Computed values

At the HSE06 level, YScN2 [R-3m] shows a theoretical band-gap energy of 0.95 eV.

According to r2SCAN, the (02-21) surface of Cs4Zn7Sn6Sb10 [R3c] has a surface formation energy of 0.41 J/m^2.

Measurements on Se0.5Te0.5 (alloy, P3121) find an optical gap of 0.75 eV (approximate, nominal composition, optical absorption). At the HSE06 with spin-orbit coupling level, Te3Se3 [R3, #146] shows a theoretical band-gap energy of 1.38 eV.

In the lab, Gd2O3 (Ia-3) shows an electronic permittivity of 4.41 (square of refractive index). According to HSE06, on the structure from r2SCAN, Gd2O3 [Pnma, #62] has an ion-clamped dielectric constant of 4.37.

At the r2SCAN level, Bi5Ga2O5F6 [P4/mmm, #123] (wavelength: 555, thickness: 200) shows a reflectance difference between polarizations at 555 nm of 16 points.

At the r2SCAN level, Nb2Ni [I4/mcm] shows a bulk modulus K of 203 GPa.

At the Boltzmann equation in the hybrid HSE06 level, LaGaTeO6 [P312, #149] (temperature: 300) shows an average lattice thermal conductivity at 300 K from the Boltzmann transport equation (HSE06) of 7.32 W/(m K), a LTC in the most thermally resistive direction at 300 K from the phonon Boltzmann equation at the HSE06 level of 6.57 W/(m K), a lattice thermal conductivity anisotropy ratio κ_max/κ_min at 300 K (BTE, HSE06) of 1.17, a mean relative phonon linewidth at 300 K (BTE, HSE06) of 1.45 % and a relative coherence contribution to the lattice thermal conductivity at 300 K (BTE, HSE06) of 2.74 %.

At the PBEsol level, HfTaNb2C2N2 [I4/mmm, #139] shows a logarithmic average phonon frequency ω_log of 21.0 meV, a London magnetic penetration depth of the defect-free crystal of 37 nm, a superconducting coherence length in the clean limit of 29 nm, a superconducting gap variation over the Fermi surface of 29 % and a λ × mean-squared phonon energy of 1345 meV².

According to r2SCAN, La2YPo3 [P-3m1] has a heat of formation of -1.37 eV atom⁻¹.

Experimentally, ZnSnAs2 (I-42d) has a volume of 25.04 Å³/atom (diffraction). At the r2SCAN+rVV10 level, chalcopyrite ZnSnAs2 [I-42d] (no spin) shows an average volume per atom of 25.0 Å³/atom.

According to r2SCAN+U, Cu5ZnO8 [I-4m2] has a largest site-resolved magnetic moment of 0.98 Bohr magnetons and a magnetization of 0.00 T.

At the r2SCAN level, HgSi18C18 [P-3m1, #164] shows an average volume per atom of 10.7 Å³/atom.

According to r2SCAN, V2AlC MAX phase [P63/mmc] (spin-orbit: if heavy) has a r2SCAN electron-phonon resistivity at 300 K in the lowest-resistivity direction, including any SOC correction of 13.79 μΩ-cm, a ratio of worst-direction to best-direction resistivity in r2SCAN, after any SOC correction of 4.44, a Ziman resistivity ρe-ph at T = 77 K of 1.08 μΩ-cm, a d ln ρe-ph/dT at T = 300 K (r2SCAN, SOC-corrected where applicable) of 0.458 % per K, a r2SCAN Drude scattering time τ of electrons at 300 K, including any SOC correction of 15.6 fs and an ωp (r2SCAN + SOC correction, if any) of 4.11 eV.

At the HSEsol level, SrCaYInTe4 [P2/m] shows an average volume per atom of 33.4 Å³/atom.

According to r2SCAN, the (10-10) surface of LuBi3O6 [P31c] (remark: perhaps lowered by a distortion) has a surface formation energy of 0.49 J/m^2.

According to HSE06, Cs2Al7Sb5 [P-4m2] has a crystallographic density Dx of 3.95 g/cc and a decomposition energy ΔEd (compound minus competing phases) of 102 meV per atom.

According to r2SCAN, the (010) surface plane of LuBiTe3 [Fddd, #70] has a surface formation energy of 0.23 J/m^2.

According to HSE06, PbAl2S4 [Cccm, #66] has an average volume per atom of 23.3 Å³/atom.

According to r2SCAN, BaPb3O [P4/nmm, #129] has a crystallographic density Dx of 9.41 g/cc, a decomposition energy ΔEd (compound minus competing phases) of 88 meV per atom, a cohesive energy (E_coh) of 3.68 eV atom⁻¹ and a DOS(EF) of 0.39 per eV per atom.

At the r2SCAN level, SrTi2SnO6 [I4mm, #107] shows a heat of formation of -2.95 eV atom⁻¹.

According to r2SCAN with the coupling to phonons, Zr7TaN8 [P63/mmc, #194] has a γ (r2SCAN) of 17.43 mJ/(mol K²).

At the the study of a defect (r2SCAN+rVV10, against HSE06's band edges) level, K vacancy in CsK2P [Fm-3m] shows a ΔHf of the defect at EF = E_VBM + Eg/2 in its most favorable growth limit of -0.51 eV.

According to Boltzmann equation in PET-MAD, on a structure that the potential relaxed and DFT didn't, Cs2WO4 [C2/m] (temperature: 300) has a mode-averaged relative phonon linewidth ⟨Γ/ω⟩ (MLFF + BTE, 300 K) of 17.31 %.

At the r2SCAN level, Lu5Zr3Co16 [P3m1, #156] shows a crystallographic density Dx of 10.03 g/cc, a decomposition energy ΔEd (compound minus competing phases) of 20 meV per atom, a cohesive energy (E_coh) of 4.97 eV atom⁻¹ and a DOS(EF) of 0.78 per eV per atom.